First-principles data

compound, symmetry, system, observed, theory, remark, result
SrBeSi, "P63/mmc, hexagonal", (10-12) slab, -, DFT-r2SCAN, -, E_vac − EF 3.20 eV
U2Os3Si, "P63/mmc, hexagonal", -, -, DFT-r2SCAN, -, D_calc 17.58 g/cc; formation energy with respect to competing phases -20 meV per atom; cohesive energy Ec 7.08 eV atom⁻¹; DOS(EF) 1.00 per eV per atom
CaLaCuFeO5, "P4mm, tetragonal", (101) slab, -, r2SCAN+U, perhaps lowered by a distortion, surface energy γ 1.04 J/m2
Sr3ZrSe5, "P-6m2, hexagonal", -, -, DFT-r2SCAN, -, total magnetic moment per atom 0.00 μB/atom
YScO3, "R3c, rhombohedral", -, -, DFT-r2SCAN, -, mean sound velocity (Debye average) 4.51 km s⁻¹; fastest elastic wave speed in any crystal direction 8.10 km s⁻¹; lowest elastic wave velocity along any direction 3.88 km s⁻¹; polycrystalline specific acoustic impedance ρv_L 35.0 MRayl; Cahill's glass limit of the phonon thermal conductivity at 300 K 1.25 W/mK
CdTh5Se4, I4/m, -, -, r2SCAN+rVV10, -, D_calc 9.73 g/cc; cohesive energy Ec 5.76 eV atom⁻¹; DOS(EF) 0.76 per eV per atom
Mn4Ir2PtGa, "Imm2, orthorhombic", -, -, DFT-r2SCAN, -, shear modulus μ 72 GPa; elastic modulus 188 GPa
MgAlBO4, Pnma, -, "density = 3.48 g/cm³ (sinhalite, single crystal, natural gem, some iron)", DFT-r2SCAN, -, D_calc 3.46 g/cc; formation energy with respect to competing phases -12 meV per atom; cohesive energy Ec 6.29 eV atom⁻¹
RuSi2As4, "Pbca, orthorhombic", spin-restricted, -, r2SCAN+rVV10, -, volume 18.8 Å3/atom
AgAlTe2, "I-42d, tetragonal", (110) slab, -, DFT-r2SCAN, -, surface energy γ 0.32 J/m2
ZnBeWMoN4, "R3m, rhombohedral", -, -, DFT-r2SCAN, -, formation energy from the elements -0.63 eV atom⁻¹
HfMnZn2, "P63/mmc, hexagonal", -, -, DFT-r2SCAN, -, D_calc 9.54 g/cc; formation energy with respect to competing phases -3 meV per atom; cohesive energy Ec 3.36 eV atom⁻¹; DOS(EF) 0.48 per eV per atom
SiB2O5, "P212121, orthorhombic", -, -, DFT-HSE06, -, computed VBM–CBM gap 8.35 eV
Pb2SbF, "R-3m, rhombohedral", -, -, r2SCAN+rVV10, -, formation energy from the elements -0.88 eV atom⁻¹
Au3IrOF4, "P-1, triclinic", -, -, r2SCAN+rVV10, -, formation energy from the elements -0.95 eV atom⁻¹
AcAs, "Fm-3m, cubic", -, -, r2SCAN+rVV10, -, total magnetic moment per atom 0.00 μB/atom
Cs3OsO4, "I4/mmm, tetragonal", -, -, DFT-HSE06, -, computed min. direct gap 1.61 eV
Ca4Nd4Cu3Al2O16, "I4/mmm, tetragonal", -, -, "r2SCAN linear response, Monte Carlo", -, Néel temperature from linear-response theory 294 K
TmSc3O6, "F-43m, cubic", -, -, DFT-r2SCAN, -, D_calc 5.25 g/cc; formation energy with respect to competing phases 219 meV per atom
FeBSe3, Pmn21, -, -, r2SCAN+rVV10, -, D_calc 5.37 g/cc; formation energy with respect to competing phases 200 meV per atom; cohesive energy Ec 3.97 eV atom⁻¹
NaFe3Pt2O9, P63/mcm, -, -, r2SCAN+U, -, shear modulus μ 72 GPa; elastic modulus 192 GPa
Fe2O3, "Pna21, orthorhombic", -, "Fe2O3 (Pna21): ordered moment = 3.7 μB (nanostructure, for Fe, neutron powder diffraction at 200 K), saturation moment per atom = 0.09378 μB (nanostructure, 5 K, SQUID magnetometry)", r2SCAN+U, -, largest site-resolved magnetic moment 3.90 μ_B; μ0M 0.00 T; min(E_non-FM) − EFM -234 meV per magnetic atom
Cr3GaC, Pm-3m, (310) surface, -, DFT-r2SCAN, -, E_vac − EF 4.10 eV
ZnPdScF7, "Pmmm, orthorhombic", -, -, DFT-r2SCAN, -, total magnetic moment per atom 0.00 μB/atom
Ni4Pd5Cu, "P4/mmm, tetragonal", -, -, DFT (LDA), -, formation energy from the elements 0.01 eV atom⁻¹
Ni11Ir, "P-3m1, trigonal", -, -, DFT-r2SCAN, -, largest site-resolved magnetic moment 0.85 μ_B; μ0M 0.81 T; absolute DOS spin polarization at EF 74 %; min(E_non-FM) − EFM 40 meV per magnetic atom
Zn2N, "R-3m, rhombohedral", -, -, DFT-r2SCAN, -, formation energy from the elements 0.12 eV atom⁻¹
FeRu2P3, "Pnma, orthorhombic", -, -, DFT-r2SCAN, -, volume 12.8 Å3/atom
Y2Sc2ZrP3, P21/c, -, -, DFT-r2SCAN, -, formation energy from the elements -1.32 eV atom⁻¹
Cs2PtF6, "P-3m1, trigonal", -, -, DFT-r2SCAN, -, D_calc 5.67 g/cc; formation energy with respect to competing phases -70 meV per atom; cohesive energy Ec 3.77 eV atom⁻¹
HoIr3B, "Pm-3m, cubic", -, -, DFT-PBEsol, 4f moments left out, total magnetic moment per atom 0.00 μB/atom
CoZn, R-3m, -, -, DFT-r2SCAN, -, total magnetic moment per atom 0.88 μB/atom